Calculated properties

- monoclinic TaPt₂Se₃Te₃ (Cm), (010) face, 5.8 Å thick film: HSE calculated band gap 0.0 eV
- orthorhombic germanium(IV) sulfide (Fdd2): GGA-PBEsol volume 27 Å³/atom; vs measured: volume = 24.82 Å³/atom (diffraction)
- gallium(II) selenide, tellurium-for-selenium substitution (site 1 of 3) in a sheet, 1 in every 18 substituted: BLYP+D3(BJ) (remark: doubtful) ionization energy 5.2 eV
- rhombohedral Zr₃N (R-3c), neutral boron interstitial defect, 32-atom host supercell: r2SCAN+rVV10 density of states within about 0.4 eV of the Fermi level 0.693 states/eV per atom
- Fe2Pd7 (Fmmm): r²SCAN formation energy -0.2 eV/atom
- rock-salt GaN (Fm-3m), (110) surface, 10.5 Å film: optB88-vdW calculated band gap 0.0 eV; vs measured: bulk GaN (P63mc): band gap = 3.39 eV (300 K)
- tetragonal PtRhNiAl₃ (I4/mmm): HSE elastic Debye temperature 427.9 K
- monoclinic TiCuAl₂ (Cm): r2SCAN+SOC density of states within about 0.4 eV of the Fermi level 0.609 states/eV per atom
- monoclinic AgGeSiP₃ (Cm): GGA-PBEsol lattice constant a 12.68 Å, lattice constant b 3.757 Å, lattice constant c 5.551 Å, β of the conventional cell 115.8 °
- tetragonal Y₃VPd₁₂ (P4/mmm), neutral boron interstitial defect, 32-atom host supercell: GGA-PBEsol density of states within about 0.4 eV of the Fermi level 0.363 states/eV per atom, spin polarisation near the Fermi level 35.90 %, net spin moment of the cell 0.968 μB, largest spin moment on one atom 0.629 μB
- cubic perovskite SrFeO3 (Pm-3m), neutral O vacancy, 35-atom cell: r²SCAN density of states within about 0.4 eV of the Fermi level 0.182 states/eV per atom, spin polarisation near the Fermi level -8.87 %, net spin moment of the cell 29.04 μB, largest spin moment on one atom 3.585 μB
- triclinic Pt₄Pd₅In₄ (P-1), neutral missing palladium atom (site 3 of 3), 26 atoms per supercell, pure elements as reference: PET-OMAD-S (machine-learned potential) formation energy 1.1 eV
- CaPtSi (P21/c), (010) surface, 5.7 Å film: r²SCAN mean distance to the nearest neighbour 2.516 Å, distance between the film's outermost nuclei 4.584 Å, shortest distance between two atoms 2.285 Å
- tetragonal Ti₄SnTe₈ (I-4m2), neutral missing tellurium atom (3-fold site), 26-atom host supercell: HSE03 net spin moment of the cell 7.33 μB, largest spin moment on one atom 1.010 μB
- cubic CsKSiH₆ (F-43m), (110) face, 11.4 Å thick film: LDA electron affinity 2.5 eV
- A-type Y2O3 (P-3m1), As substituting for O (4-fold site), 11.1% As: Hartree-Fock net spin moment of the cell 1 μB, largest spin moment on one atom 0.395 μB
- monoclinic ZrReSe₄ (C2/m), two-dimensional crystal, layer count 1: HSE work function 5.5 eV
- Al5P2As2Sb (Cm): WC hole mass (harmonic mean over directions) 0.351 m_e
- rhombohedral ordered Ga₀.₅Al₀.₅As₀.₅Sb₀.₅ (R3m): HSE03 mean electron effective mass 0.07 m_e
- monoclinic MnAg₂Au₆Cu₂ (C2/m): GGA-PBEsol density 15.17 g/cm³, mean distance to the nearest neighbour 2.709 Å, lattice constant a 14.16 Å, lattice constant b 4.043 Å, lattice constant c 6.312 Å, β of the conventional cell 106.8 °
- hexagonal Ru₄Pt (P6₃/mmc), gold-for-platinum substitution, x_Au = 25%: vdW-DF density of states within about 0.4 eV of the Fermi level 0.962 states/eV per atom
- BaAg2Zn2 (I4/mmm), (100) surface, 4.7 Å film: WC surface energy 0.9 J/m2
- tetragonal Zr₄N₃ (I4/mmm), neutral oxygen interstitial defect, 35-atom simulation cell, N-rich chemical potentials: LDA (remark: doubtful: it includes the strain energy of another functional's geometry) formation energy -5.7 eV
- RuPtNi2 (I-4m2), (100) surface, 3.6 Å film: HISS work function 4.8 eV
- PbSn2Te3 (Immm), neutral Pb-on-Sn antisite, 30-atom cell, from the pure elements: r²SCAN (remark: doubtful: the cells may differ in a second way, such as a distortion that only some of them made, so their differences needn't come from the stated change) formation energy -0.6 eV
- BiSb3Se4Te2, Br substituting for Te (next to 1 Bi and 5 Sb) in a sheet, 1 in 4: LAK (remark: doubtful) net spin moment of the cell 0.333 μB, largest spin moment on one atom 0.040 μB
- tetragonal SrNiSnPb₂ (I4mm): PET-OMat-S (machine-learned potential) bulk modulus 47 GPa
- monoclinic SnSe₃ (P2₁/m), (100) face, 5.6 Å thick film: GGA-PBEsol electron affinity 4.3 eV
- monoclinic La₃Ru₂Sn₇ (P2/m), gallium-for-tin substitution (site 2 of 4), 1 in every 14 substituted: r2SCAN+SOC density of states within about 0.4 eV of the Fermi level 0.597 states/eV per atom
- monoclinic Nb₂Co₇ (C2/m): r²SCAN (remark: doubtful) density of states within about 0.2 eV of the Fermi level 1.004 states/eV per atom, spin polarisation near the Fermi level -45.30 %, shear modulus (Hill average) 76.01 GPa, Young's modulus (Hill average) 202.2 GPa, largest spin moment on one atom 1.791 μB, Poisson's ratio (Hill average) 0.330
- Sc5ZrRh4 (P4/mmm), (110) surface, 9.0 Å film: HSE work function 3.8 eV
- tetragonal ScAuIn₅ (P4/mmm), neutral missing indium atom (12-fold site), 28-atom host supercell: HSE density of states within about 0.4 eV of the Fermi level 0.348 states/eV per atom